Calculated properties

CrH₆Na₃ (space group R3̄) | DFT (r2SCAN) | lattice constant a 5.437 Å | lattice constant c 13.13 Å
CuTiZr₂, (110)-oriented film, about 11 Å thick | DFT (PBEsol) | lattice constant a 4.330 Å | lattice constant b 7.728 Å | mean distance to the nearest neighbour 2.758 Å | height between the outermost atoms 8.730 Å
Co₃IrNi (space group R3m) | DFT (PBEsol) | lattice constant a 2.557 Å | lattice constant c 30.32 Å | density 12.41 g/cm³ | mean distance to the nearest neighbour 2.467 Å | shortest distance between two atoms 2.439 Å
BiPd₉V₂ (space group P4/mmm) | DFT (r2SCAN) | lattice constant a 3.959 Å | lattice constant c 11.87 Å
Al₃B₂GaP₆ (space group C2), Te at the P position (Te(P)) (next to 2 Al and 2 B), 1 in 18 | DFT (r2SCAN) | lattice constant a 5.173 Å | lattice constant b 15.93 Å | lattice constant c 5.172 Å | mean distance from the doped site to its 4 nearest neighbours 2.495 Å | change in volume per atom 2.193 %
NaCl-type indium monotelluride, Ag at the In position (Ag(In)), 1 in 16 | DFT (r2SCAN) | lattice constant a 6.204 Å | mean distance from the doped site to its 6 nearest neighbours 3.047 Å | change in volume per atom -1.283 %
CoIrZn₆ (space group Pmm2), Mg at the Zn position (Mg(Zn)) (site 1 of 4), 1 in 24 | DFT (r2SCAN) | lattice constant a 4.230 Å | lattice constant b 5.259 Å | lattice constant c 4.743 Å | mean distance from the doped site to its 12 nearest neighbours 2.702 Å | change in volume per atom 0.782 %
Nb4V2Mo3 (space group P-3m1) | DFT (r2SCAN) | lattice constant a 4.526 Å | lattice constant c 8.168 Å | density 8.726 g/cm³ | mean distance to the nearest neighbour 2.677 Å | shortest distance between two atoms 2.625 Å
Fe₃Ge (space group Pm3̄m), Ir at the Fe position (Ir(Fe)), 1 in 24 | DFT (r2SCAN) | lattice constant a 3.679 Å | mean distance from the doped site to its 12 nearest neighbours 2.634 Å | change in volume per atom 1.036 %
InGa7P8 (space group Amm2), As substituting for P (site 3 of 4), 1 in 16 | DFT (r2SCAN) | lattice constant a 7.815 Å | lattice constant b 7.813 Å | lattice constant c 11.03 Å | mean distance from the doped site to its 4 nearest neighbours 2.434 Å | change in volume per atom 0.723 %
CuMoO4-III (space group P-1), Ti substituting for Cu, 1 in 4 | DFT (r2SCAN) (remark: not the ground state) | lattice constant a 4.648 Å | lattice constant b 4.886 Å | lattice constant c 5.749 Å | mean distance from the doped site to its 4 nearest neighbours 1.911 Å | change in volume per atom -2.264 %
NiAs-type PtSn (space group P63/mmc), Ge substituting for Sn, 12.5% Ge | DFT (r2SCAN) | lattice constant a 4.097 Å | lattice constant c 5.464 Å | mean distance from the doped site to its 6 nearest neighbours 2.647 Å | change in volume per atom -2.059 %
Br₄STl₆ (space group P4/mnc), Pb at the Tl position (Pb(Tl)) (site 1 of 2), 1 in 24 | DFT (r2SCAN) | lattice constant a 8.739 Å | lattice constant c 9.524 Å | mean distance from the doped site to its nearest neighbour 2.674 Å | change in volume per atom -0.747 %
AlInPSb (space group R3m), Mg at the In position (Mg(In)) (next to 4 Sb), 1 in 8 | DFT (r2SCAN) | lattice constant a 4.190 Å | lattice constant c 42.63 Å | mean distance from the doped site to its 4 nearest neighbours 2.695 Å | change in volume per atom -1.224 %
Ag2CO3 (space group P21/m) | DFT (PBEsol) | lattice constant a 3.140 Å | lattice constant b 9.585 Å | lattice constant c 4.948 Å [measured: a = 4.852, b = 9.549, c = 3.254 Å (295 K, synchrotron X-ray powder diffraction, on the paper's own axes)]
ClF₃Sn₂ (space group P2₁3), Br at the Cl position (Br(Cl)), 1 in 4 | DFT (r2SCAN) | lattice constant a 7.885 Å | mean distance from the doped site to its 15 nearest neighbours 3.307 Å | change in volume per atom 2.196 %
CdMgSSe (space group Pmc2₁) | hybrid DFT (HSE06) | lattice constant a 4.203 Å | lattice constant b 7.236 Å | lattice constant c 6.783 Å
ZrTiO4 (space group P2/c) | DFT (r2SCAN) | lattice constant a 4.907 Å | lattice constant b 5.190 Å | lattice constant c 5.053 Å | density 5.285 g/cm³ | mean distance to the nearest neighbour 1.930 Å | β of the conventional cell 97.41 ° [measured: ZrTiO4 (orthorhombic, Pbcn): density = 5.15 g/cm³ (theoretical density from unit cell)]
CrMn₃Mo₂ (space group R3̄m), W at the Mo position (W(Mo)), 1 in 8 | DFT (r2SCAN) (remark: doubtful) | lattice constant a 4.893 Å | lattice constant c 11.46 Å | mean distance from the doped site to its 16 nearest neighbours 2.855 Å | change in volume per atom 7.129 %
rutile nickel fluoride, O at the F position (O(F)), 1 in 16 | DFT (r2SCAN) | lattice constant a 4.627 Å | lattice constant c 3.041 Å | change in volume per atom -1.589 %
PtTe2 (space group P-3m1), Pb substituting for Pt, 1 in 9 | DFT (r2SCAN) | lattice constant a 4.068 Å | lattice constant c 5.716 Å | mean distance from the doped site to its 6 nearest neighbours 2.984 Å | change in volume per atom 4.427 %
Ba₃O₉Ta₂Ti (space group P3̄m1), N at the O position (N(O)) (next to 2 Ta), 1 in 27 | DFT (r2SCAN) | lattice constant a 5.751 Å | lattice constant c 7.048 Å | mean distance from the doped site to its 2 nearest neighbours 1.980 Å | change in volume per atom 0.044 %
FeNiPt₂ (space group P4mm) | DFT (PBEsol) | lattice constant a 2.678 Å | lattice constant c 7.309 Å
PSSe₂Y₄ (space group P2/m), As at the P position (As(P)), 1 in 4 | DFT (r2SCAN) | lattice constant a 6.929 Å | lattice constant b 4.007 Å | lattice constant c 7.058 Å | mean distance from the doped site to its 6 nearest neighbours 2.809 Å | change in volume per atom 0.513 %